DFT results

Calculations on NaLiSe2 (P3m1) (on the lattice of NaLiS2) with DFT (PBEsol) yield a mean distance to the nearest neighbour of 2.575 Å and a mean distance from the Se site to its first shell of neighbours of 2.433 Å.

Experimentally, YTaO4 (C2/c) has an optical gap of 5.0 eV (single crystal, absorption edge from Tauc plots of polarized transmittance). With WC, we obtain for YTaO4 (P-4m2) a calculated smallest direct gap of 2.769 eV.

In experiments on unstrained MnAs (hexagonal NiAs-type, P63/mmc), the saturation moment per atom is 1.7 μB (single crystal, 0 K, magnetization). With rSCAN, we obtain for manganese arsenide (MnAs) (P6$_3$/mmc) (on the lattice of MnSb) a net moment of 2.00 μB per atom.

Experimentally, SrTiO3 (Pm-3m) has a highest zone-centre phonon of 544 cm⁻¹ (cubic perovskite, single crystal, 300 K, infrared ellipsometry). Calculations on cubic strontium titanate with PET-MAD-S 1.6 (machine-learned potential) (remark: without LO-TO splitting) yield a top optical phonon of 521 cm⁻¹.

With PBE+D3(BJ), we obtain for CaCdBr$_4$ (P2/m) (+3% uniaxial strain along [001]) a volume of 30.8 Å³ per atom.

Calculations on BaCaTi2O6 (P4/mmm) with DFT (PBEsol) yield a volume of 11.9 Å³ per atom.

With HSE06@PBE, we obtain for GeSi$_3$O$_8$ (C2) (+1.2% biaxial strain in the (001) plane) a calculated smallest direct gap of 6.792 eV.

With LAK, we obtain for HfSnSe4 (Cmmm) a volume of 27.6 Å³ per atom.

Experimentally, CaS (Fm-3m) has a volume of 23.03 Å³/atom (diffraction). Calculations on rock-salt calcium sulfide (Fm$\bar{3}$m) with DFT (PBE) yield a volume of 23.2 Å³ per atom.

With HSE03, we obtain for HgCdSTe (P3m1) a calculated band gap of 0.20 eV.

Calculations on a two-dimensional structure of MoSSe with DFT (PBE) yield a hole mass (harmonic mean over directions) of 0.617 m_e.

With DFT (PBEsol), we obtain for a two-dimensional structure of Pt$_2$SSe$_3$ (remark: doubtful) an electron affinity of 4.26 eV.

Measurements on Ag (Fm-3m) at ambient pressure find a plasma energy of 9.2 eV (Drude fit with constant interband permittivity). With DFT-LDA, we obtain for Ag (Fm-3m) (at 6 GPa) a density of states within about 0.2 eV of the Fermi level of 0.255 states/eV per atom, a mean Fermi velocity of 14.39 10⁵ m/s, a Drude plasma energy (mean over directions) of 9.396 eV and a resistivity times mean free path, ρλ (mean over directions) of 8.114 10⁻¹⁶ Ω m².

With optB88-vdW, we obtain for WMoSe$_4$ (Cc) a volume of 21.4 Å³ per atom.

Calculations on a sheet of HfMoS4 with DFT (PBEsol) yield a mean distance to the nearest neighbour of 2.435 Å, a height between the outermost atoms of 3.154 Å, a lattice constant a of 3.284 Å, a lattice constant b of 5.813 Å and a mean distance from the Hf site to its 6 nearest neighbours of 2.518 Å.

With DFT (PBEsol), we obtain for beta1-NiZn (+1% biaxial strain in the (001) plane) a calculated band gap of 0.00 eV.